DFT results

Calculations on trigonal PtCuAl3 [P3m1] with EAM (force field) yield a mean atomic volume of 15.8 Å³/atom.
With GW (G₀W₀@PBEsol), we obtain for tetragonal B2NP [P-4m2] (under uniaxial strain of +1% in the [001] direction) a calculated minimum direct band gap of 1.370 eV.
With PET-OMAD-S (machine-learned potential), we obtain for Heusler LiPd2Ge a mean atomic volume of 13.4 Å³/atom.
When OsB2 (orthorhombic OsB2 type, Pmmn) is measured, a = 4.686, b = 2.873, c = 4.078 Å (300 K, Pmmn setting, powder XRD, on the paper's own axes). When unstrained OsB2 (Pmmn) is measured, the density is 12.828 g/cm³ (X-ray). Calculations on orthorhombic OsB2 (-1.2% (010) biaxial strain) with PBEsol yield a lattice constant a of 2.828 angstrom, a lattice parameter b of 4.707 angstrom, a cell length c of 4.014 angstrom, a ρ of 13.16 g/cc, an average nearest-neighbor distance ⟨dNN⟩ of 1.937 angstrom and a shortest Os nearest-neighbour distance of 2.153 angstrom.
Calculations on rock salt NaBr (+2% (111) biaxial strain) with PET-MAD-S 1.6 (machine-learned potential) yield an energy difference ΔE with respect to the unstrained lattice of 2.546 meV/atom and a mean in-plane stress (negative in compression) of 0.757 GPa.
Calculations on tetragonal Ta2WRu [P4/mmm] with PBE yield a mean atomic volume of 16.5 Å³/atom.
Calculations on tetragonal LaRh2Si2 [I4/mmm] (in the LaCu2Si2 lattice) with r2SCAN yield a ρλ along the c-axis of 11.68 10⁻¹⁶ Ω m².
Calculations on Al4P3As [P-4m2] with PET-MAD-S 1.6 (machine-learned potential) yield an elastic tensor component C44 of 60.03 GPa, a Poisson's ratio (Hill) of 0.250, an empirically estimated Vickers hardness of 6.905 GPa, a longitudinal sound speed in the polycrystalline material of 7.111 km/s, a speed of sound (shear waves, polycrystal) of 4.106 km/s and a Debye temperature derived from elastic moduli of 491.1 K.
Experiment gives ScB2 (AlB2 type, P6/mmm) at ambient pressure a Debye temperature of 790 K (calorimetric, corrected value from low-temperature heat capacity). With PET-OMAD-S (machine-learned potential), we obtain for AlB2-type ScB2 (pressurized to 5 GPa) an elastic tensor component C44 of 183.4 GPa, a Poisson's ratio (Hill) of 0.121, a longitudinal sound speed in the polycrystalline material of 10.75 km/s, a speed of sound (shear waves, polycrystal) of 7.058 km/s and a Debye temperature derived from elastic moduli of 1085 K.
With revPBE, we obtain for cubic perovskite CsCdF3 [Pm-3m] an electron effective mass m* of 0.43 mₑ.
With revPBE, we obtain for TiSiRu2 [P4/mmm] an electronic DOS in a window of about ±0.4 eV centered on the Fermi energy of 0.102 states/eV per atom.
In the lab, unstrained ZnO (P63mc) shows a hole mass of 0.59 m_e (overall value). Calculations on ZnO (+1.6% (0001) biaxial strain) with PBEsol yield a reciprocal of the direction-averaged inverse hole effective mass of 0.384 mₑ, an energy difference ΔE with respect to the unstrained lattice of 3.890 meV/atom and a mean in-plane stress (negative in compression) of 3.393 GPa.
With PBEsol, we obtain for tetragonal AuInBi [P4/nmm] a bulk modulus B of 73 GPa.
Calculations on tetragonal ordered Ta0.5Nb0.5C [P4/mmm] with optB88-vdW yield a calculated Eg of 0.00 eV.
Experiment gives MgO (Fm-3m) a volume of 9.34 Å³/atom (296 K, diffraction). With PBE, we obtain for MgO a mean atomic volume of 9.7 Å³/atom.
Calculations on InGaN2 [P3m1] (-1% biaxial strain in the (0001) plane) with PBEsol yield a speed of sound (shear waves, polycrystal) of 3.271 km/s and a Debye temperature derived from elastic moduli of 461.3 K.
With LDA, we obtain for tetragonal ordered Cd0.5Zn0.5S [P-4m2] a calculated minimum direct band gap of 1.360 eV.
With PET-OMAD-S (machine-learned potential), we obtain for tetragonal IrCuGa2 [P4/mmm] (remark: without LO-TO splitting) a highest Γ-point phonon frequency of 233 cm-1.
Calculations on cubic TiSiO4 [F-43m] with PBE yield a calculated Eg of 4.10 eV.
With LAK, we obtain for tetragonal SrAu2Si2 [I4/mmm] an electronic DOS in a window of about ±0.2 eV centered on the Fermi energy of 0.292 states/eV per atom.
Experiment gives AlP (F-43m) a smallest direct gap of 3.62 eV (zincblende, 298 K). Calculations on zinc blende AlP with GW (G₀W₀@PBEsol) yield a calculated minimum direct band gap of 4.169 eV.
Experimentally, Ge (Fd-3m) at ambient pressure has a longitudinal speed of sound of 5400 m/s (low frequency), a transverse speed of sound of 3.18 km/s (298 K, quasi-isotropic) and a Debye temperature of 360 K (approximate value). Calculations on diamond-cubic Ge [Fd-3m] (at 4.5 GPa) with PET-OMAD-S (machine-learned potential) yield a longitudinal sound speed in the polycrystalline material of 4.957 km/s, a speed of sound (shear waves, polycrystal) of 2.685 km/s and a Debye temperature derived from elastic moduli of 321.1 K.
In experiments on Si (Fd-3m), the bulk modulus is 97.8 GPa. With PBEsol, we obtain for diamond cubic Si [Fd-3m] a bulk modulus B of 94 GPa.
With r2SCAN+D4, we obtain for zinc-blende GaSb [F-43m] (at 6 GPa) a mean atomic volume of 26.1 Å³/atom.